1. Cr3Si-type Nb3Sb: revPBE calculated energy gap 0.00 eV; vs experiment: band gap = 0 eV (A15, a metal, no gap)
2. Ti2Si3C3Sn2 (space group R3m): r2SCAN atomic volume 15.5 Å3/atom
3. PtNiSi2 (space group Pmn21, orthorhombic), biaxially strained by +1.6% in the (100) plane, cell otherwise fixed: PBE density of states within about 0.2 eV of the Fermi energy 0.317 states/eV per atom, strain energy per atom 7.982 meV atom⁻¹, direction-averaged in-plane stress σip (positive for tension) 5.374 GPa
4. ordered Sn0.5Ge0.5O2 (space group Pmn21, orthorhombic), biaxially strained by -3% in the (010) plane, cell otherwise fixed: SevenNet-0+D3(BJ) (machine-learned potential) strain energy per atom 29.99 meV atom⁻¹, direction-averaged in-plane stress σip (positive for tension) -15.13 GPa
5. rock salt PbS, at 4 gigapascals: PBEsol cell parameter a 5.788 angstrom, density 8.196 g/cm^3, average distance from each atom to its closest neighbor 2.894 angstrom, average nearest-neighbor distance at the 6-coordinate S site 2.894 angstrom; vs experiment: PbS (Fm-3m) at ambient pressure: a = 5.94 Å (300 K), density = 7.5 g/cm³ (300 K)
6. MnFeNi2 (space group Pmmm): MEAM (force field) bulk modulus K 173 GPa
7. La2Ti2O7 pyrochlore, biaxially strained by +3% in the (001) plane, cell otherwise fixed: r2SCAN electron effective mass m* 0.98 mₑ
8. spinel Sn3N4 (space group Fd-3m, cubic): PBEsol+D3(BJ) calculated minimum direct band gap 0.189 eV; vs experiment: band gap = 1.6 eV (γ, spinel, direct, approximate)
9. ordered Al0.75In0.25 (space group Pm-3m, cubic), biaxial ε∥ = -1.5%, (111) plane: PBE atomic volume 18.9 Å3/atom
10. SC16 GaAs (space group Pa-3): r2SCAN G_Hill 52.55 GPa, VRH Young's modulus 126.2 GPa, single-crystal elastic constant C11 140.2 GPa, single-crystal elastic constant C12 35.50 GPa, single-crystal elastic constant C44 52.66 GPa, Poisson's ratio (Voigt–Reuss–Hill average) 0.201; vs experiment: GaAs (F-43m): shear modulus = 46.6 GPa; GaAs (sphalerite, F-43m): Poisson's ratio = 0.29; GaAs (zincblende, F-43m): Young's modulus = 120 GPa
11. ordered Mg0.4Zn0.6O (space group Imm2, orthorhombic), biaxially strained by -2.25% in the (001) plane, cell otherwise fixed: LDA strain energy per atom 11.82 meV atom⁻¹, direction-averaged in-plane stress σip (positive for tension) -7.646 GPa
12. ordered Si0.5Ge0.5 (space group P-6m2, hexagonal): HSE06 calculated energy gap 0.99 eV; vs experiment: Si0.5Ge0.5 (alloy, amorphous): optical gap = 1.43 eV (film, hydrogenated a-Si,Ge:H, about 50 at.% Ge, magnetron sputtered, Tauc plot)
13. NbP (space group I41md, tetragonal): PBE lowest zone-center optical phonon frequency (negative if imaginary) 179.6 1/cm
14. Sr2TiHfO6 (space group I4/m): LAK (remark: doubtful) electron effective mass m* 0.88 mₑ
15. 2H-AlN: PBEsol calculated minimum direct band gap 3.977 eV; vs experiment: band gap = 6.0 eV (direct)
16. ZnPb (space group R-3m, rhombohedral): PET-OMAD-S (machine-learned potential) (remark: doubtful: it relaxed to a cell whose proportions differ from the given one's by over 8%) E_f 0.20 eV atom⁻¹
17. Bi2TaSbO8 (space group Cm, monoclinic), biaxially strained by +1.5% in the (010) plane, cell otherwise fixed: PBE directional harmonic mean hole mass ⟨1/mh*⟩⁻¹ 1.488 mₑ
18. RbYCdN2 (space group P222, orthorhombic), biaxial ε∥ = +1.2%, (100) plane: PBEsol cell parameter a 5.886 angstrom, unit-cell parameter b 6.193 angstrom, lattice constant c 6.761 angstrom, density 4.242 g/cm^3, average distance from each atom to its closest neighbor 2.487 angstrom, minimum first-shell coordination distance d_min of Cd 2.376 angstrom
19. YCd4SbO4 (space group P4/mmm), on the lattice of YCd4AsO4: PBE average distance from each atom to its closest neighbor 2.303 angstrom, average nearest-neighbor distance at the 8-coordinate Sb site 2.900 angstrom
20. CdZnO2 (space group P-4m2): PET-MAD-S 1.6 (machine-learned potential) atomic volume 13.8 Å3/atom
21. rock salt TiN (space group Fm-3m, cubic), ε_[001] = -2%, uniaxial: WC density of states within about 0.2 eV of the Fermi energy 0.414 states/eV per atom, mean carrier speed at the Fermi energy 7.149 10⁵ m/s
22. CuBiS2 (space group R3m, rhombohedral): PET-MAD-S 1.6 (machine-learned potential) atomic volume 23.7 Å3/atom; vs experiment: CuBiS2 (Pnma): volume = 21.81 Å³/atom (diffraction)
23. Nb2WMoSe8 (space group Imm2, orthorhombic): optB88-vdW density of states within about 0.4 eV of the Fermi energy 0.401 states/eV per atom
24. Zr3Al3C5 (space group P63/mmc, hexagonal): MS2 atomic volume 12.1 Å3/atom
25. SnZnO2 (space group Aem2): rev-vdW-DF2 (remark: doubtful) directional harmonic mean hole mass ⟨1/mh*⟩⁻¹ 1.677 mₑ
26. SiO2 (space group Pna21, orthorhombic), ε_[010] = +3.6%, uniaxial: PBEsol strain energy per atom 2.164 meV atom⁻¹, uniaxial stress σ (positive in tension) 1.657 GPa
27. Be2HgZn3S6 (space group P3m1, trigonal): HSE06@PBE calculated energy gap 1.92 eV
28. TaSe2 (space group C2/m, monoclinic): LDA (remark: doubtful: it includes the strain energy of another functional's geometry) E_f -0.82 eV atom⁻¹
29. CuPt-ordered GaAlAs2 (space group R3m): PBE+D3 atomic volume 23.3 Å3/atom
30. MnP-type PtSi, ε_[100] = +2%, uniaxial: PBEsol atomic volume 15.0 Å3/atom; vs experiment: unstrained PtSi (Pnma): volume = 14.79 Å³/atom (diffraction)
31. Fe2CoNi (space group R3m): r2SCAN net spin moment 2.02 μB per atom
32. TiPdZn2 (space group Fm-3m, cubic), ε_[110] = +2.4%, uniaxial: PET-MAD-S 1.6 (machine-learned potential) strain energy per atom 2.062 meV atom⁻¹, uniaxial stress σ (positive in tension) 2.082 GPa